Within HISS+SOC, As3Ga5PSb(0 1 0) (Cm) (4.0 Å thick) is found to have an E_vac − E_VBM of 5.83 eV.

The (111) surface of Fr2PdBr6 (Fm-3m) (12.4 Å film) was studied in BEEF-vdW, where its E_vac − E_VBM equals 6.28 eV.

KS2Sc(11-20) (R-3m) (7.6 Å thick) was studied in HSE06, where its E_vac − E_VBM equals 5.31 eV.

Within HSE06, the (11-20) surface of MgHg3Te4 (R3m) (11.5 Å film) is found to have an E_vac − E_VBM of 5.49 eV.

O2Zr(1 1 0) (Pca2_1) (7.3 Å thick) was studied in HSEsol, where its E_vac − E_VBM equals 6.79 eV.

LiO4PZn(1 0 0) (I-4) (11.8 Å thick) was studied in SCAN, where its E_vac − E_VBM equals 7.99 eV.

Within HSE06+D3, a two-dimensional (2D) nanosheet of InSSb3Te5 (Cm) (1 ML) (remark: doubtful) is found to have an E_vac − E_VBM of 5.30 eV.

Within HLE17, BaN2Zr(1 0 0) (P4/nmm) (10.3 Å thick) is found to have an E_vac − E_VBM of 3.53 eV.

AlAs3Ga2(0 1 0) (Cc) (3.5 Å thick) was studied in HSE06, where its E_vac − E_VBM equals 5.87 eV.

Within TASK, H6PtSr2(1 1 0) (Cmce) (5.1 Å thick) is found to have an E_vac − E_VBM of 4.48 eV.

Within optB86b-vdW, CdCl6Sn(11-20) (R-3) (9.4 Å thick) is found to have an E_vac − E_VBM of 7.66 eV.

FO7Ta3(0 1 0) (Cmmm) (10.7 Å thick) was studied in EV93, where its E_vac − E_VBM equals 5.09 eV.

BeSe2Zn(1 1 0) (Pmn2_1) (10.2 Å thick) was studied in HSE06, where its E_vac − E_VBM equals 5.88 eV.

Within HSE12, HgNaSe(0 1 0) (C2/m) (8.0 Å thick) is found to have an E_vac − E_VBM of 5.56 eV.

Cd2MgSe4Zn(11-20) (P3m1) (6.3 Å thick) was studied in HSE06, where its E_vac − E_VBM equals 6.48 eV.

BrCsO3(11-20) (R3m) (12.9 Å thick) was studied in HSE06, where its E_vac − E_VBM equals 7.37 eV.

A (001) film of LiYbO2 (about 7 Å thick) was studied in rMS-RPBEl (remark: 4f levels left out), where its E_vac − E_VBM equals 4.72 eV.

A Bi(Se) center in a sheet of Ga2SSe (substituted fraction x = 1/8) was studied in r2SCAN (remark: doubtful), where its E_vac − E_VBM equals 5.83 eV.

Al2In2N3P(11-20) (P3m1) (8.5 Å thick) was studied in PBEsol, where its E_vac − E_VBM equals 4.61 eV.

Within PBEsol, the (11-20) surface of GeS (R3m) (11.3 Å film) is found to have an E_vac − E_VBM of 4.87 eV. As measured, GeS (orthorhombic (GeS-type, Pnma)) has an ionisation energy of 5.7 eV (photoemission).

O3PbRb2(1 0 0) (Pnma) (9.1 Å thick) was studied in PBEsol, where its E_vac − E_VBM equals 4.14 eV.

Within PBEsol, Cs2F4O2Te(0 1 0) (C2/m) (9.4 Å thick) is found to have an E_vac − E_VBM of 6.21 eV.

KNO2(0 0 1) (P2_1/c) (10.1 Å thick) was studied in HSE06, where its E_vac − E_VBM equals 6.14 eV.

double perovskite La2LiNbO6(0 1 0) (8.6 Å thick) was studied in PBEsol, where its E_vac − E_VBM equals 5.53 eV.